{"formula": "CaMg3Bi2N6", "sg": "P1", "xc": "DFT (PBEsol)", "remark": "without LO-TO splitting", "highest zone-center phonon [cm⁻¹]": 651}
{"formula": "NiMn", "sg": "R-3m", "xc": "PET-OMat-S (machine-learned potential)", "lowest optical phonon at the zone centre (negative if imaginary) [cm⁻¹]": 111.6}
{"formula": "KIrS2", "sg": "R3m, rhombohedral", "case": "uniaxial strain ∥ [0001]: +3%", "xc": "DFT (PBEsol)", "volume [Å³ per atom]": 20.1}
{"formula": "WMoS4", "sg": "P-6m2, hexagonal", "case": "uniaxial strain ∥ [11-20]: -1%", "xc": "PBEsol on HSE06 bands + spin-orbit coupling", "electron mobility at 300 K (mean over directions) [cm²/(V s)]": 148.3, "electron mobility at 300 K (along the stress) [cm²/(V s)]": 192.4, "electron mobility at 300 K (across the stress, on average) [cm²/(V s)]": 126.2, "hole mobility at 300 K (mean over directions) [cm²/(V s)]": 588.0, "hole mobility at 300 K (along the stress) [cm²/(V s)]": 620.5, "hole mobility at 300 K (across the stress, on average) [cm²/(V s)]": 571.7}
{"formula": "ScNbV2P2", "sg": "I4mm, tetragonal", "xc": "PET-OMAD-S (machine-learned potential)", "elastic constant C44 [GPa]": 97.86, "Poisson's ratio (Hill average)": 0.301}
{"formula": "PdTl2F6", "sg": "Fm-3m, cubic", "case": "-2.25% [110] uniaxial strain, lateral dimensions fixed", "xc": "HLE17", "computed band gap [eV]": 1.30}
{"formula": "Nb8Al", "sg": "Fmmm, orthorhombic", "xc": "rev-vdW-DF2", "density of states within about 0.2 eV of the Fermi level [states/eV per atom]": 0.991}
{"formula": "TiPd5Zn", "sg": "P4/mmm, tetragonal", "xc": "TPSS", "formation energy [eV per atom]": -0.43}
{"formula": "Bi2S2Se", "sg": "R-3m, rhombohedral", "case": "uniaxial strain ∥ [1-100]: +0.8%", "xc": "rev-vdW-DF2", "volume [Å³ per atom]": 27.6}
{"formula": "BaCaZn", "sg": "I4mm, tetragonal", "xc": "DFT (PBEsol)", "formation energy [eV per atom]": -0.12}
{"formula": "SrCa2LaRu", "sg": "P4/mmm", "xc": "PET-OMat-S (machine-learned potential)", "volume [Å³ per atom]": 36.3}
{"formula": "indium monophosphide (InP)", "xc": "DFT (PBEsol)", "remark": "without LO-TO splitting", "highest zone-center phonon [cm⁻¹]": 295, "lab value": "highest zone-centre phonon = 306.9 cm⁻¹ (zinc blende (B3), confocal micro-Raman)"}
{"formula": "Al4As3Sb", "sg": "P-4m2, tetragonal", "xc": "PET-OMAD-S (machine-learned potential)", "elastic constant C44 [GPa]": 43.86, "Poisson's ratio (Hill average)": 0.270, "Vickers hardness (empirical estimate) [GPa]": 5.023, "longitudinal speed of sound in a polycrystal [km/s]": 5.224, "transverse speed of sound in a polycrystal [km/s]": 2.931, "elastic Debye temperature [K]": 335.0}
{"formula": "WMoS3Se", "sg": "P3m1, trigonal", "case": "uniaxial strain ∥ [0001]: +2.4%", "xc": "GFN1-xTB (tight binding)", "remark": "doubtful: it relaxed to a cell whose proportions differ from the given one's by over 8%", "energy relative to the unstrained cell [meV/atom]": 2.391, "uniaxial stress, positive in tension [GPa]": 1.673}
{"formula": "Cs2TlIrCl6", "sg": "Fm-3m, cubic", "xc": "r2SCAN meta-GGA", "formation energy [eV per atom]": -1.47}
{"formula": "MoTi3N4", "sg": "Pmmm", "xc": "MACE-MPA-0 (machine-learned potential)", "bulk modulus [GPa]": 287}
{"formula": "HfPt2SSe5", "sg": "P3m1, trigonal", "xc": "rVV10", "bulk modulus [GPa]": 44}
{"formula": "AuSnSb", "sg": "P3m1", "case": "at 1.5 GPa", "xc": "DFT-LDA", "volume [Å³ per atom]": 23.2}
{"formula": "CdZnTe2", "sg": "I-42d", "xc": "GLLB-SC", "computed smallest direct gap [eV]": 1.581}
{"formula": "Y2AlInO6", "sg": "P2_1/c, monoclinic", "case": "using the Sc2AlInO6 cell parameters", "xc": "DFT (PBEsol)", "static dielectric constant": 15.3}
{"formula": "CSi3Ge4", "sg": "P3m1, trigonal", "xc": "GFN1-xTB (tight binding)", "density of states within about 0.2 eV of the Fermi level [states/eV per atom]": 0.133}
{"formula": "ScInGa2N4", "sg": "P2/m", "xc": "HSE06 hybrid DFT", "computed smallest direct gap [eV]": 2.027}
{"formula": "CsKRb2Mg4As4", "sg": "I4mm, tetragonal", "xc": "DFT (PBEsol)", "remark": "doubtful", "static dielectric constant": 12.1}
{"formula": "Sr2Mg2SiGe", "sg": "P4mm, tetragonal", "case": "uniaxial strain ∥ [110]: -0.75%", "xc": "r2SCAN meta-GGA", "density of states within about 0.2 eV of the Fermi level [states/eV per atom]": 0.045, "energy relative to the unstrained cell [meV/atom]": 0.384, "uniaxial stress, positive in tension [GPa]": -0.635}